{"formula": "Ag5 Zn1", "sg": "P4/mmm", "xc": "r²SCAN", "volume per atom [Å³/atom]": 17}
{"formula": "Au1 In1 S2", "sg": "I-42m", "xc": "r²SCAN+rVV10", "volume per atom [Å³/atom]": 25}
{"formula": "I4 Rb1 Tl1 Zn1", "sg": "P2_1/m", "xc": "r²SCAN+rVV10", "volume per atom [Å³/atom]": 40}
{"formula": "As1 Ni1 Sc2", "sg": "Amm2", "xc": "r²SCAN", "volume per atom [Å³/atom]": 18}
{"formula": "Au1 Ga2 Pd3", "sg": "Ibam", "xc": "r²SCAN", "volume per atom [Å³/atom]": 16}
{"formula": "Au1 Cs1 Pb2", "sg": "Cmcm", "xc": "r²SCAN", "volume per atom [Å³/atom]": 35}
{"formula": "Bi1 Ga2 Sc5", "sg": "I4/mcm", "xc": "r²SCAN", "volume per atom [Å³/atom]": 22}
{"formula": "F4 Sn1 Zn1", "sg": "P1", "xc": "r²SCAN", "volume per atom [Å³/atom]": 15}
{"formula": "Au1 Ga1 Zr6", "sg": "Pm-3", "xc": "r²SCAN", "volume per atom [Å³/atom]": 21}
{"formula": "Mn1 O1 Rb1 Se1", "sg": "Pmmn", "xc": "r²SCAN", "volume per atom [Å³/atom]": 22}
{"formula": "Al4 Ca2 In1 Zn3", "sg": "P-4m2", "xc": "r²SCAN", "volume per atom [Å³/atom]": 20}
{"formula": "Hf9 Re4 Si1", "sg": "P6_3/mmc", "xc": "r²SCAN", "volume per atom [Å³/atom]": 19}
{"formula": "Ag1 H6 Rb2 Rh1", "sg": "P-3m1", "xc": "r²SCAN", "volume per atom [Å³/atom]": 16}
{"formula": "Co4PdIn5", "sg": "P4/mmm", "xc": "r²SCAN", "volume per atom [Å³/atom]": 16}
{"formula": "Li8 N2 Po1", "sg": "I4_1md", "xc": "r²SCAN", "volume per atom [Å³/atom]": 12}
{"formula": "K1 Nb1 O6 U1", "sg": "Pnma", "xc": "r²SCAN", "volume per atom [Å³/atom]": 15}
{"formula": "Rb3AmF8", "sg": "I4/mmm", "xc": "r²SCAN", "volume per atom [Å³/atom]": 19}
{"formula": "Fe2 Ni3", "sg": "R-3m", "xc": "r²SCAN", "volume per atom [Å³/atom]": 11}
{"formula": "Ba3Zn2Ge2", "sg": "C2/m", "xc": "r²SCAN", "volume per atom [Å³/atom]": 31}
{"formula": "germanium selenide (GeSe)", "sg": "Imm2", "xc": "r²SCAN+rVV10", "volume per atom [Å³/atom]": 25, "experimental value": "GeSe (Pnma): volume = 22.57 Å³/atom (diffraction)"}
{"formula": "Hf2 Sc2 Zr5", "sg": "C2/m", "xc": "r²SCAN", "volume per atom [Å³/atom]": 23}
{"formula": "Ca2PtRuO6", "sg": "C2/m", "xc": "r²SCAN", "volume per atom [Å³/atom]": 12}
{"formula": "Sc1 Si3", "sg": "Cmcm", "xc": "r²SCAN", "volume per atom [Å³/atom]": 17}
{"formula": "N3 Nb32", "sg": "P2/m", "xc": "r²SCAN", "volume per atom [Å³/atom]": 17}